First-principles data

Compound & Symmetry & Case & Method & Result & expt. \\
\hline
PbH$_{3}$Br & No. 36 & at 2.5 GPa & HSE06+D3 & computed smallest direct gap 4.104 eV & - \\
C$_{7}$H$_{8}$S & No. 4 & - & r2SCAN+rVV10 & computed smallest direct gap 3.705 eV & - \\
copper cadmium oxide (Cu$_{2}$CdO$_{4}$) & No. 88 & +1.5% biaxial strain in the (001) plane & DFT-HSE06 & computed smallest direct gap 1.748 eV; energy relative to the unstrained cell 2.226 meV/atom; mean in-plane stress, positive in tension 2.596 GPa & - \\
LaAlSiO & P63mc & at 5 GPa & r2SCAN0 & computed smallest direct gap 2.418 eV & - \\
lead oxalate (PbC$_{2}$O$_{4}$) & No. 15 & - & DFT-HSE06 & computed smallest direct gap 4.261 eV & - \\
C11H6ClO3P & P-1 & at 3 GPa & HSE06+D3(BJ) & computed smallest direct gap 3.177 eV & - \\
bcc sulfur hexafluoride & - & at 4 GPa & LDA (VWN) & computed smallest direct gap 6.673 eV & - \\
Cs2SCl2Br4 & I4/mmm & - & DFT-PBEsol & computed smallest direct gap 1.811 eV & - \\
NaAlO2 & P63/mmc & on the lattice of AgAlO2 & DFT-r2SCAN & computed smallest direct gap 2.184 eV & - \\
LaScOSe2 & P4/nmm & on the lattice of LaInOSe2 & DFT-r2SCAN & computed smallest direct gap 0.462 eV & - \\
C$_{6}$H$_{9}$FO$_{4}$ & No. 19 & at 6 GPa & GW (G₀W₀@r2SCAN) & computed smallest direct gap 7.558 eV & - \\
C$_{4}$H$_{4}$TlI$_{3}$N$_{2}$ & No. 2 & +1.5% uniaxial strain along [010], other dimensions held & HSE06+D3(BJ) & computed smallest direct gap 2.998 eV; hole mass (harmonic mean over directions) 2.469 m_e & - \\
beta-indium monoselenide & No. 194 & +1% uniaxial strain along [0001] & HSE06+D3 & computed smallest direct gap 1.343 eV & unstrained InSe (P63/mmc): band gap = 1.27 eV (300 K, optical absorption) \\
Pb$_{5}$BeS$_{3}$Se$_{3}$ & No. 156 & on the lattice of Hg5BeS3Se3 & DFT-HSE06 & computed smallest direct gap 0.978 eV & - \\
LiBrI6 & R-3m & - & DFT-r2SCAN & computed smallest direct gap 1.248 eV & - \\
Na$_{2}$H$_{16}$SO$_{12}$ & No. 2 & +0.75% biaxial strain in the (001) plane & r2SCAN+rVV10 & computed smallest direct gap 5.832 eV & - \\